Simulation summary

According to r2SCAN, tetragonal CoNi$_{4}$Zn$_{2}$Al$_{3}$ (P4/mmm, no. 123) (non-spin-polarized) has a volume of 11.6 A^3/atom.

According to PBE, rhombohedral Eu$_{7}$Mn$_{2}$S$_{10}$ (R$\bar{3}$m, no. 166) has a volume of 25.4 A^3/atom.

At the r2SCAN level, Nb2B3 (Cmcm) shows a volume of 10.1 A^3/atom.

According to r2SCAN+rVV10, orthorhombic LiPbOBr (Pnma, no. 62) has a volume of 21.8 A^3/atom.

Measurements on BaGd2PdO5 (P4/mbm) find a volume of 14.25 Å³/atom (diffraction). According to r2SCAN, tetragonal BaGd$_{2}$PdO$_{5}$ (P4/mbm, no. 127) has a volume of 14.3 A^3/atom.

At the r2SCAN level, monoclinic Li$_{2}$TaSbO$_{6}$ (P2/c, no. 13) shows a volume of 11.0 A^3/atom.

According to r2SCAN+D4, orthorhombic PHF$_{2}$ (P2$_{1}$2$_{1}$2$_{1}$, no. 19) has a volume of 12.8 A^3/atom.

At the r2SCAN level, tetragonal Ti$_{4}$V$_{3}$C$_{2}$N$_{5}$ (I4/mmm, no. 139) shows a volume of 9.2 A^3/atom.

According to r2SCAN, trigonal TlSn$_{2}$F$_{5}$ (P3, no. 143) has a volume of 19.7 A^3/atom.

According to r2SCANh, double perovskite Ba2MnWO6 (Fm-3m) has a volume of 13.7 A^3/atom.

At the r2SCAN+rVV10 level, Br2 Cs2 I4 Pd1 (I4/mmm) shows a volume of 37.6 A^3/atom.

According to r2SCAN, tetragonal La$_{3}$Ti$_{2}$N$_{5}$I$_{2}$ (I4/mmm, no. 139) has a volume of 19.8 A^3/atom.